| Compound | Space group | System | experiment | Theory | Remark | ω_max(Γ) [cm-1] |
|---|---|---|---|---|---|---|
| SrTi₂SnO₆ | R32 | - | - | SevenNet-l3i5 (machine-learned potential) | without LO-TO splitting | 767 |
| KGdCo₂O₆ | P4/mmm | - | - | MACE-MPA-0 (machine-learned potential) | without LO-TO splitting | 496 |
| BN | Fmm2 | under uniaxial strain of -1.2% in the [100] direction | unstrained BN (hexagonal, P63/mmc): highest zone-centre phonon 1370 cm⁻¹ (Lorentz oscillator parameters from literature infrared data) | rev-vdW-DF2 | without LO-TO splitting | 1376 |
| Ga₄PAs₃ | Amm2 | ε_biax = -3% in the (001) plane | - | PET-OMat-S (machine-learned potential) | without LO-TO splitting | 337 |
| Zn2SeTe | P3m1 | - | - | PBEsol | without LO-TO splitting | 214 |
| CdHgSSe | P3m1 | - | - | MACE-MPA-0 (machine-learned potential) | without LO-TO splitting | 236 |
| LiAgB₂C₂ | P-3m1 | - | - | r2SCAN | without LO-TO splitting | 1123 |
| BaPbNb₂O₆ | P4/mmm | - | - | MACE-MPA-0 (machine-learned potential) | without LO-TO splitting | 441 |
| BaAl₂HfO₆ | R32 | - | - | MACE-MPA-0 (machine-learned potential) | without LO-TO splitting | 739 |
| In₃SbP₂ | I-4m2 | ε_biax = -1% in the (110) plane | In3SbP2 (alloy, F-43m): highest zone-centre phonon 295 cm⁻¹ (film, room-temperature Raman scattering) | r2SCAN | without LO-TO splitting | 305 |
| ZrTa₆C₇ | R-3m | - | - | PET-OMat-S (machine-learned potential) | without LO-TO splitting | 654 |
| SnSSe | - | 2D sheet, constrained to the WSSe lattice | - | PET-OMAD-S (machine-learned potential) | without LO-TO splitting | 343 |
| α-cristobalite GeO₂ | P4₁2₁2 | under uniaxial strain of +1% in the [110] direction | unstrained GeO2 (rutile-type, P42/mnm): highest zone-centre phonon 873 cm⁻¹ (300 K, micro-Raman spectroscopy) | PBEsol | without LO-TO splitting | 908 |
| B2 AuZn | Pm-3m | ε_biax = -2.4% in the (001) plane | - | PBEsol | without LO-TO splitting | 157 |
| CdTiPAs | R3m | -1% biaxial strain in the (0001) plane | - | PBEsol | without LO-TO splitting | 433 |
| PbSiGe₂ | P3m1 | constrained to the SnSiGe₂ lattice | - | PET-OMat-S (machine-learned potential) | without LO-TO splitting | 374 |
| Y₄P₃F₃ | P2/m | - | - | SevenNet-0 (machine-learned potential) | without LO-TO splitting | 472 |
| Ca₃In₂P₄ | Pnnm | - | - | SevenNet-0 (machine-learned potential) | without LO-TO splitting | 290 |
| Zr₂OsCo₃ | R-3m | - | - | MACE-MPA-0 (machine-learned potential) | without LO-TO splitting | 269 |
| Mo₃S₄Se₂ | - | 2D sheet, biaxial in-plane strain ε = +1% | - | LDA | without LO-TO splitting | 453 |
| stannite-type Cu₂ZnSnSe₄ | - | - | Cu2ZnSnSe4 (I-4): highest zone-centre phonon 236 cm⁻¹ (powder, Raman) | MACE-MPA-0 (machine-learned potential) | without LO-TO splitting | 211 |
| lonsdaleite (C) | - | ε_biax = +1% in the (0001) plane | unstrained C (diamond, Fd-3m): highest zone-centre phonon 1332 cm⁻¹ (single crystal, T2g, Raman) | MACE-MPA-0 (machine-learned potential) | without LO-TO splitting | 1219 |
| Ba₂MnMoSe₆ | I4/m | - | - | PET-OMat-S (machine-learned potential) | not the ground state; without LO-TO splitting | 211 |
| InGa5Te6 | Cm | - | - | PET-MAD-S 1.6+D3(BJ) (machine-learned potential) | without LO-TO splitting | 286 |
| α-NaAlO₂ | R-3m | - | - | LDA | without LO-TO splitting | 677 |
| SnSi₃CGe₃ | Cm | - | - | GFN1-xTB (tight binding) | without LO-TO splitting | 655 |
| BaSrTi₂O₆ | Fm-3m | - | - | PBEsol | without LO-TO splitting | 781 |
| MgPb₂TeO₆ | Fm-3m | - | highest zone-centre phonon 761 cm⁻¹ (powder, Raman) | PBEsol | without LO-TO splitting | 754 |
| NbMo₃ | Pm-3m | - | - | MACE-MPA-0 (machine-learned potential) | without LO-TO splitting | 219 |
| CoPd | P-6m2 | - | - | MACE-MPA-0 (machine-learned potential) | without LO-TO splitting | 226 |
| Al₈P₅As₃ | Pm | - | - | GFN1-xTB (tight binding) | without LO-TO splitting | 402 |
| AlSb | Cmcm | - | AlSb (F-43m): highest zone-centre phonon 319 cm⁻¹ (infrared reststrahlen reflectivity) | PBEsol | without LO-TO splitting | 253 |